First-principles data

SevenNet-l3i5 (machine-learned potential) predicts that the neutral Zn vacancy (site 1 of 6) in ordered ZnSe0.5Te0.5 (Pm) (24-atom cell, from the pure elements) has an E_f of 1.93 eV. PET-OMat-S (machine-learned potential) gives In7Mo (Im-3m) (remark: not the ground state) a formation energy of 0.31 eV atom⁻¹. PET-OMat-S (machine-learned potential) predicts that SiC3 (Fmm2) has a frequency of the highest optical mode at Γ in the computed cell of 1050 1/cm and a mixing enthalpy (reference states: Si and C, both in space group I4/mmm) of 305.1 meV/atom. HSE06 gives a F dopant on an O site in t-HfO2 (25% F) (remark: doubtful) a calculated width of the largest electronic gap close to EF of 4.654 eV, a M_tot per cell of 0.998 μB and a largest single-site spin moment (m_max) of 0.654 μB. In the lab, undoped HfO2 (amorphous) shows a band gap of 5.7 eV (electron energy loss spectroscopy). RPBE gives the (110) surface of BSb (F-43m) (3.7 Å film) (remark: doubtful: it includes the strain energy of another functional's geometry) a surface formation energy of 0.76 J/m2. PBE+D3(BJ) predicts that antifluorite Mg2Si(110) (11.2 Å film) has an ionization potential (IP) of 3.90 eV. PET-OMat-S (machine-learned potential) predicts that InGa3N2As2 (Fmm2) has a polycrystalline longitudinal sound velocity of 4.978 km s⁻¹, a shear sound speed (polycrystalline) of 2.701 km s⁻¹ and a Debye temperature from elastic constants of 340.6 K. optB88-vdW predicts that P substituting for Ge in zinc-blende SiGe (F-43m) (1 in 16) has a calculated width of the largest electronic gap close to EF of 0.690 eV and a calculated HOMO-LUMO gap of 0.000 eV. When Si0.5Ge0.5 (alloy, amorphous) is measured, the optical gap is 1.43 eV (film, hydrogenated a-Si,Ge:H, about 50 at.% Ge, magnetron sputtered, Tauc plot). vdW-DF-C09 predicts that a 2D sheet of NbMoS4 (Cm) (1 layer) has an E_vac − EF of 6.15 eV. GGA-PBEsol gives TiNbSi4 (F222) a formation energy of -0.67 eV atom⁻¹. PET-OMat-S (machine-learned potential) gives sphalerite ZnSe(110) (6.1 Å film) a surface formation energy of 0.33 J/m2. In experiments on it, the surface energy is 0.6 J/m² ((110) face, fracture energy, fracture experiments). SevenNet-l3i5 (machine-learned potential) predicts that the (001) surface of eta-AuSn4 (Ccce) (6.5 Å film) has a surface formation energy of 0.26 J/m2. PET-OMat-S+D3(BJ) (machine-learned potential) predicts that a sheet of Ga2SeS (R3m) (1 layer) has a formation energy of -0.58 eV atom⁻¹. GGA-PBE gives a slab model of the (010) surface of TiSi (about 8 Å thick, with Hf for the outermost Ti) an E_vac − EF of 3.56 eV. RPBE predicts that a Ga dopant on a Ni site (site 3 of 3) in Fe3Co4Ni5 (Pmmm) (20% Ga) has a mean density of states in a window of roughly ±0.4 eV centred on EF of 0.882 states/eV per atom, a spin polarization around the Fermi energy of -53.95 %, a M_tot per cell of 16.47 μB and a largest single-site spin moment (m_max) of 2.710 μB. GGA-PBE gives Mg2CdZnO4(11-20) (P3m1) (8.4 Å film) an electron affinity (EA) of 4.15 eV. vdW-DF gives In2Al2GaAs5 (C2) an atomic volume of 27.3 Å3/atom. GGA-PBE predicts that a Ga dopant on a C site in SiCO4 (C2221) (1 in 4) (remark: doubtful: it includes the strain energy of another functional's geometry) has an energy of substitution of 0.39 eV. GGA-PBE predicts that TiSiC2(11-20) (P3m1) (9.7 Å film) has an electron affinity (EA) of 3.26 eV. WC predicts that a P dopant on a C site (site 3 of 4) in Ta5NbC6 (P2/m) (16.7% P) has a mean density of states in a window of roughly ±0.4 eV centred on EF of 0.395 states/eV per atom. GGA-PBE gives Si substituting for As (next to 4 Nb and 2 Ta) in TaNb3As2P2 (Pmm2) (12.5% Si) a mean density of states in a window of roughly ±0.4 eV centred on EF of 0.282 states/eV per atom. GGA-PBEsol predicts that a neutral Mg vacancy in MgScB4 (Pmmm) (24-atom cell) has a mean radial displacement of the defect's first coordination shell (positive outward) of 0.006 Å and a maximum host-atom displacement of 0.054 Å. LDA+U gives a Hg dopant on an In site (4-fold site) in Zn3In2Te6 (P3m1) (1 in 6) (remark: doubtful: the moment doesn't fit the electron count, so bands are partly filled on this k-mesh) a M_tot per cell of 0.557 μB and a largest single-site spin moment (m_max) of 0.052 μB. GGA-PBE gives the neutral S vacancy (site 6 of 6) in WMoS3Se (P3m1) (36-atom cell) a calculated width of the largest electronic gap close to EF of 0.415 eV and a calculated HOMO-LUMO gap of 0.415 eV. GGA-PBE gives MnNiTi2O6 (R3) (remark: not the ground state) a net spin moment of 0.70 μB per atom. GGA-PBE gives the neutral Se vacancy (site 1 of 3) in ordered CuS0.5Se0.5 (P3m1) (36-atom cell, from the pure elements) an E_f of 1.57 eV. MS2 predicts that InGaAl2O6 (Cm) (remark: doubtful: it includes the strain energy of another functional's geometry) has a formation energy of -2.45 eV atom⁻¹. GGA-PBE gives a C dopant on a N site in gamma-Ge3N4 (Fd-3m) (12.5% C) a calculated width of the largest electronic gap close to EF of 1.060 eV and a calculated HOMO-LUMO gap of 0.000 eV. LDA gives SnPbGe2Se4 (Pm) (remark: doubtful) an electron effective mass of 0.20 m0. GGA-PBE gives layered LiCoO2 (R-3m) a formation energy of -1.51 eV atom⁻¹. When it is measured, the formation enthalpy is -678.1 kJ/mol (powder, 298 K, high-temperature oxide melt drop solution calorimetry). SevenNet-0 (machine-learned potential) predicts that FeCoPd4 (Cm) has a bulk modulus of 152 GPa. GGA-PBE predicts that a 2D sheet of MoW2Se3Te3 (remark: doubtful) has an electron affinity (EA) of 4.07 eV.